Simulation summary

Calculations on rhombohedral calcium orthoborate [#167] with PBEsol ΔSCF, scaled to measurement yield an estimated energy of Ce³⁺'s lowest 4f-5d absorption of 3.41 eV. With PBEsol ΔSCF, scaled to measurement, we obtain for monoclinic K₃YH₆ [#14] an estimated energy of Ce³⁺'s lowest 4f-5d absorption of 2.35 eV.